DFT results

[r²SCAN] BaCuGaP₂ [Pnma]: volume per atom = 20.4 Å³ per atom
[r2SCAN+rVV10] Y₃AlSb₄ [P3m1], no spin: volume per atom = 29.6 Å³ per atom
[r2SCAN+rVV10] TiAuP [Pm]: volume per atom = 16.2 Å³ per atom
[r²SCAN] Nb₅Ru₄B [P1̄]: theoretical bandgap = 0.00 eV
[PBEsol] Li₂Co₂NiRh₃ [P6̄m2] (remark: the magnetic order is undecided): net magnetization = 0.67 Bohr magnetons per atom
[r²SCAN] SrPtSe2 [P21/m]: ΔH_f = -1.24 eV/atom
[r2SCAN+rVV10] Sc2Ge2Te5 [Cm]: net magnetization = 0.00 Bohr magnetons per atom
[r2SCAN+rVV10] Al₂AsSe₅ [P2₁/c], no spin: ΔH_f = -0.61 eV/atom
[r2SCAN+rVV10] InSnSb [Cm], no spin: volume per atom = 35.0 Å³ per atom
[r²SCAN] MgZr₂Fe₂ [P4/mbm]: maximum local magnetic moment = 2.43 μ_B, saturation magnetic polarisation J_s = 0.44 T, absolute DOS spin polarization at E_F = 2 %, energy of the lowest non-ferromagnetic order relative to the ferromagnetic state = 41 meV per magnetic atom
[r²SCAN] Ca₂MoO₄ [Pbam]: volume per atom = 12.7 Å³ per atom
[r²SCAN] FeCo₄SiB₂(101) surface [I4/mcm]: γ_surf = 2.42 J/m2
[r²SCAN] Fe2Ni [Pnma]: bulk modulus = 184 GPa; vs expt.: Fe2Ni (alloy, Fm-3m): bulk modulus = 101.6 GPa (298 K, adiabatic)
[r²SCAN] Ti₂O₃ (titanium(III) oxide) [Immm], (150) slab: γ_surf = 1.25 J/m2
[r²SCAN] Cs₆Ba₂CaI₁₂ [R3̄]: shear modulus = 5 GPa, E = 14 GPa
[r²SCAN] Ti₄PbSiC₂ [P6̄m2]: bulk modulus = 151 GPa
[r²SCAN] CrPdAl3 [P3m1]: volume per atom = 16.5 Å³ per atom
[r2SCAN+rVV10] BaTa₂Se₄ [Pmm2]: bulk modulus = 72 GPa
[r²SCAN] Ca2TiF6 [P-3m1]: ΔH_f = -3.89 eV/atom
[r2SCAN+U] BaNi2Cl6 [P-1]: volume per atom = 27.7 Å³ per atom
[r2SCAN+U] calcite-type iron borate: ΔH_f = -2.19 eV/atom
[PBEsol] Li8LuScTi4Te13 [P3m1]: volume per atom = 23.3 Å³ per atom
[HSE06] TlSr₄Hf₁₂TaO₃₂ [P1̄]: volume per atom = 12.6 Å³ per atom
[PBEsol] MnTaN [P4/nmm]: volume per atom = 10.7 Å³ per atom